Simulation summary

Formula & Symmetry & System & measured & Functional & Remark & Result \\
\hline
BiScSb2S6 & R3m & - & - & SevenNet-l3i5+D3(BJ) (machine-learned potential) & - & lowest optical-branch frequency at the BZ center (negative for an imaginary mode) 25.68 cm^-1 \\
Hf₂PtS₆ & P-3m1 & - & - & rVV10 & - & harmonic mean of the directional hole effective masses 0.973 mₑ; shear modulus (VRH average) 28.02 GPa; modulus of elasticity (Hill average) 69.23 GPa; C11 151.1 GPa; C12 34.43 GPa \\
ordered In₀.₈Al₀.₂As & I-4 & - & - & hybrid DFT (HSE06) & - & calculated Eg (direct) 0.863 eV; harmonic mean of the directional hole effective masses 0.119 mₑ \\
ordered KAlSe₁.₅Te₀.₅ & C2 & on the lattice of Ag2Al2Se3Te & - & DFT (r2SCAN) & - & mean nearest-neighbor separation 2.501 Å; average distance from the K site to its 4 nearest neighbors 3.075 Å \\
SnBrI & C2/m & on the lattice of PbBrI & - & DD-RSH-CAM & - & calculated Eg (direct) 3.053 eV \\
Ca2In4SO7 & R3m & - & - & hybrid DFT (HSE06) & - & harmonic mean of the directional hole effective masses 0.937 mₑ \\
Ag₂Co₅ & I4/mmm & - & - & DFT (PBEsol) & - & enthalpy of formation 0.2 eV/atom \\
orthorhombic SrH₂ & - & - & - & hybrid DFT (HSE06) & - & calculated Eg (direct) 4.920 eV \\
RuAs₄ & P-1 & - & - & DFT (r2SCAN) & - & harmonic mean of the directional hole effective masses 0.466 mₑ; highest Gamma-point phonon wavenumber of the calculated cell 297.3 cm^-1 \\
Au₂AgPd₂Sn & P-4m2 & - & - & PET-OMat-S (machine-learned potential) & - & cell volume per atom 21 A^3/atom \\
TeO₂ & C2 & +3% biaxial strain in the (100) plane, other dimensions held & - & DFT (r2SCAN) & - & mean nearest-neighbor separation 1.881 Å; minimum first-shell coordination distance d_min of Te 1.841 Å; longest Te bond length in the first coordination shell 1.979 Å \\
Fe₂CoPt₃ & P2/m & - & - & EAM (force field) & - & cell volume per atom 13 A^3/atom \\
SrCuH₃ & Cmc2₁ & at 5 GPa & - & DFT (PBEsol) & doubtful & static k value 12 \\
Li2NaTaS4 & P-42m & - & - & evGW@r²SCAN & - & calculated bandgap energy 6.5 eV \\
MgCd₂S₃ & Immm & - & - & DFT (PBEsol) & - & incompressibility 83 GPa \\
AuMgBi & F-43m & at 3 GPa & - & DFT (PBEsol) & - & lowest optical-branch frequency at the BZ center (negative for an imaginary mode) 115.8 cm^-1 \\
ε-Cu₃Sn & Pmmn & - & - & PBEsol+D3(BJ) & - & near-Fermi-level density of states (DOS, window half-width ≈ 0.2 eV) 0.267 states/eV per atom \\
L10 MnPd & P4/mmm & -0.75% uniaxial strain along [110] & unstrained MnPd (P4/mmm): a = 2.877, c = 3.585 Å (diffraction) & DFT (r2SCAN) & - & a 3.176 Å; unit-cell parameter c 2.966 Å; density 8.955 g/cm^3; mean nearest-neighbor separation 2.685 Å; minimum first-shell coordination distance d_min of Mn 2.685 Å; longest Mn bond length in the first coordination shell 3.176 Å \\
Mg₄CdZnO₆ & P-3m1 & -2.4% uniaxial strain along [0001] & - & hybrid DFT (HSE06) & - & calculated bandgap energy 4.0 eV \\
Na₂HgTe₂ & I4/mmm & - & - & DFT (LDA) & - & calculated Eg (direct) 1.115 eV \\
CuGaSeS & I212121 & - & - & hybrid DFT (HSE06) & - & cell volume per atom 20 A^3/atom \\
Ga2O3 & R3m & -0.5% biaxial strain in the (0001) plane & unstrained Ga2O3 (C2/m): volume = 10.44 Å³/atom (273 K, diffraction) & optB88-vdW & - & cell volume per atom 11 A^3/atom \\
RbKNaAs & P6₃mc & on the lattice of RbKNaSb & - & PET-OMAD-S (machine-learned potential) & - & lowest optical-branch frequency at the BZ center (negative for an imaginary mode) 40.83 cm^-1 \\
HgPb₂I₃Cl & Cm & - & - & DFT (PBEsol) & - & conduction-band effective mass 0.35 mₑ \\